{"formula": "cuprostibite (dicopper antimonide)", "experiment": "volume 16.28 Å³/atom (diffraction)", "xc": "DFT-LDA", "volume [Å³ per atom]": 15.3}
{"formula": "nickel hexathiohypodiphosphate", "sg": "C2/m, #12", "xc": "r2SCAN+D4", "volume [Å³ per atom]": 18.6}
{"formula": "titanium(III) oxybromide", "sg": "Pmmn, #59", "experiment": "volume 18.77 Å³/atom (diffraction)", "xc": "r2SCAN+D3", "volume [Å³ per atom]": 18.6}
{"formula": "hexagonal lutetium manganite", "sg": "P63cm, #185", "experiment": "volume 11.96 Å³/atom (293 K, diffraction)", "xc": "r2SCAN0", "volume [Å³ per atom]": 11.8}
{"formula": "Ba2GdInSe5 (barium gadolinium indium selenide)", "sg": "Cmc21, #36", "experiment": "volume 29.57 Å³/atom (153 K, diffraction)", "xc": "vdW-DF3-opt2", "volume [Å³ per atom]": 29.6}
{"formula": "rutile (titanium(IV) oxide)", "experiment": "volume 10.39 Å³/atom (300 K, diffraction)", "xc": "r2SCAN+D4", "volume [Å³ per atom]": 10.3}
{"formula": "Zn2MoO4(SeO3)", "sg": "P21, #4", "experiment": "volume 13.87 Å³/atom (293 K, diffraction)", "xc": "HSE06+D3", "remark": "D3 may have made this false", "volume [Å³ per atom]": 13.6}
{"formula": "chromic fluoride", "sg": "R-3c, #167", "xc": "HSE06+D3", "remark": "D3 may have made this false", "volume [Å³ per atom]": 11.9}
{"formula": "ilmenite-type cobalt titanium trioxide", "experiment": "volume 10.27 Å³/atom (diffraction)", "xc": "revTPSS", "volume [Å³ per atom]": 10.2}
{"formula": "Mg2Cu intermetallic", "sg": "Fddd, #70", "experiment": "volume 18.22 Å³/atom (diffraction)", "xc": "AM05", "volume [Å³ per atom]": 17.7}
{"formula": "MgCu2-type NdPt2", "experiment": "volume 18.98 Å³/atom (diffraction)", "xc": "DFT (PBE)", "volume [Å³ per atom]": 19.8}
{"formula": "half-Heusler titanium cobalt antimonide", "xc": "LAK", "volume [Å³ per atom]": 17.4}